crystal & system & method & volume per atom [Å^3/atom] & experimental value \\
\hline
L12 TiRh3 & uniaxial strain ε = -1.5% along [111] & HSE03 & 13.7 & unstrained TiRh3 (Pm-3m): volume = 13.96 Å³/atom (diffraction) \\